Calculated properties

strontium titanium tin oxide Sr₂TiSnO₆ (No. 225) / r²SCAN / band gap pressure coefficient 26.1 meV/GPa / theoretical band gap volume deformation potential -4.63 eV / theoretical V(∂Eg^dir/∂V) -4.58 eV / inverse volume compressibility 177 GPa
scheelite-type barium tungstate (No. 88) / r²SCAN / band gap pressure coefficient -4.3 meV/GPa / theoretical band gap volume deformation potential 0.27 eV / theoretical V(∂Eg^dir/∂V) -0.21 eV / inverse volume compressibility 62.8 GPa [measured: pressure slope of the gap = 8.9 meV/GPa (scheelite, direct gap), bulk modulus = 57 GPa (scheelite, powder x-ray diffraction under pressure)]
CaCl2·6H2O (P321) / r²SCAN+rVV10 / band gap pressure coefficient 107 meV/GPa / theoretical band gap volume deformation potential -2.93 eV / theoretical V(∂Eg^dir/∂V) -2.93 eV / inverse volume compressibility 27.3 GPa
magnesium iron aluminum oxide MgFeAlO₄ (No. 91) / r²SCAN+U / band gap pressure coefficient -3.2 meV/GPa / theoretical band gap volume deformation potential 0.60 eV / theoretical V(∂Eg^dir/∂V) 0.44 eV / logarithmic volume derivative of the magnetic moment 0.02 / inverse volume compressibility 187 GPa
LaSiTe₃ (No. 14) / r²SCAN+rVV10 / band gap pressure coefficient -33.8 meV/GPa / theoretical band gap volume deformation potential 1.30 eV / theoretical V(∂Eg^dir/∂V) 0.74 eV / inverse volume compressibility 38.3 GPa
Ag₃O₈P₂ (No. 14) / r²SCAN / band gap pressure coefficient 35.8 meV/GPa / theoretical band gap volume deformation potential -2.74 eV / theoretical V(∂Eg^dir/∂V) -2.86 eV / logarithmic volume derivative of the magnetic moment -1.06 / inverse volume compressibility 76.5 GPa
C2H5N3NaO4PS (P-1) / r²SCAN+rVV10 / band gap pressure coefficient -92.8 meV/GPa / theoretical band gap volume deformation potential 2.07 eV / theoretical V(∂Eg^dir/∂V) 1.91 eV / inverse volume compressibility 22.3 GPa
silver copper chloride AgCu₂Cl₆ (No. 2) / r²SCAN+rVV10 / band gap pressure coefficient 35.7 meV/GPa / theoretical band gap volume deformation potential -0.82 eV / theoretical V(∂Eg^dir/∂V) 1.01 eV / logarithmic volume derivative of the magnetic moment 0.06 / inverse volume compressibility 23.0 GPa
h-BN-type zinc oxide (No. 194) / r²SCAN / band gap pressure coefficient 7.8 meV/GPa / theoretical band gap volume deformation potential -1.17 eV / theoretical V(∂Eg^dir/∂V) -2.81 eV / inverse volume compressibility 149 GPa [measured: ZnO (wurtzite, P63mc): pressure slope of the gap = 24.7 meV/GPa (6 K, A valence band), bulk modulus = 143 GPa]
P₇Rb₃S₂₅Ti₃ (No. 173) / r²SCAN+rVV10 / band gap pressure coefficient 22.1 meV/GPa / theoretical band gap volume deformation potential -0.34 eV / theoretical V(∂Eg^dir/∂V) -0.34 eV / inverse volume compressibility 15.5 GPa
B₂FeGaO₆ (No. 148) / r²SCAN+U / band gap pressure coefficient 13.6 meV/GPa / theoretical band gap volume deformation potential -2.70 eV / theoretical V(∂Eg^dir/∂V) -2.54 eV / logarithmic volume derivative of the magnetic moment 0.01 / inverse volume compressibility 199 GPa
BaAl2Si2O8 (P-3) / r²SCAN / band gap pressure coefficient 36.3 meV/GPa / theoretical band gap volume deformation potential -3.15 eV / theoretical V(∂Eg^dir/∂V) -3.19 eV / inverse volume compressibility 86.7 GPa
Y3AlTe6 (Cmc21) / r²SCAN+rVV10 / band gap pressure coefficient -54.1 meV/GPa / theoretical band gap volume deformation potential 2.46 eV / theoretical V(∂Eg^dir/∂V) 2.46 eV / inverse volume compressibility 45.5 GPa
Ge₄S₆Si (No. 9) / r²SCAN+rVV10 / band gap pressure coefficient -163 meV/GPa / theoretical band gap volume deformation potential 2.77 eV / theoretical V(∂Eg^dir/∂V) 2.41 eV / inverse volume compressibility 17.0 GPa
silver copper niobium selenide AgCu₂NbSe₄ (No. 111) / r²SCAN+rVV10 / band gap pressure coefficient -21.2 meV/GPa / theoretical band gap volume deformation potential 0.74 eV / theoretical V(∂Eg^dir/∂V) 0.97 eV / inverse volume compressibility 35.1 GPa
C₅H₆N₂O₅ (No. 2) / r²SCAN+rVV10 / band gap pressure coefficient -128 meV/GPa / theoretical band gap volume deformation potential 1.94 eV / theoretical V(∂Eg^dir/∂V) 1.14 eV / inverse volume compressibility 15.2 GPa
C₁₇H₁₄CoN₂O₄ (No. 2) / r²SCAN+rVV10 / band gap pressure coefficient 13.2 meV/GPa / theoretical band gap volume deformation potential -0.25 eV / theoretical V(∂Eg^dir/∂V) -0.25 eV / logarithmic volume derivative of the magnetic moment -0.02 / inverse volume compressibility 19.0 GPa
Cs₂I₆O₁₈Ti (No. 148) / r²SCAN / band gap pressure coefficient -35.1 meV/GPa / theoretical band gap volume deformation potential 0.90 eV / theoretical V(∂Eg^dir/∂V) 0.94 eV / inverse volume compressibility 25.5 GPa
C₆H₉BrN₂O₆P₂ (No. 2) / r²SCAN+rVV10 / band gap pressure coefficient -18.4 meV/GPa / theoretical band gap volume deformation potential 0.33 eV / theoretical V(∂Eg^dir/∂V) -0.48 eV / inverse volume compressibility 17.8 GPa
Al₂GeTe (No. 122) / r²SCAN+rVV10 / band gap pressure coefficient -27.6 meV/GPa / theoretical band gap volume deformation potential 1.58 eV / theoretical V(∂Eg^dir/∂V) 1.58 eV / inverse volume compressibility 57.4 GPa
C₁₈H₅₄B₂P₂Si₄ (No. 2) / r²SCAN+rVV10 / band gap pressure coefficient 274 meV/GPa / theoretical band gap volume deformation potential -2.37 eV / theoretical V(∂Eg^dir/∂V) -2.57 eV / inverse volume compressibility 8.6 GPa
CaAs4 (P41212) / r²SCAN+rVV10 / band gap pressure coefficient -32.0 meV/GPa / theoretical band gap volume deformation potential 1.38 eV / theoretical V(∂Eg^dir/∂V) 1.09 eV / inverse volume compressibility 43.1 GPa
barium strontium indium arsenide Ba₂SrIn₂As₄ (No. 12) / r²SCAN+rVV10 / band gap pressure coefficient -17.4 meV/GPa / theoretical band gap volume deformation potential 0.73 eV / theoretical V(∂Eg^dir/∂V) 1.45 eV / inverse volume compressibility 41.9 GPa
strontium lanthanum iron oxide Sr₃LaFe₂O₈ (No. 38) / r²SCAN+U / band gap pressure coefficient -4.6 meV/GPa / theoretical band gap volume deformation potential 0.62 eV / theoretical V(∂Eg^dir/∂V) -1.64 eV / logarithmic volume derivative of the magnetic moment 0.06 / inverse volume compressibility 135 GPa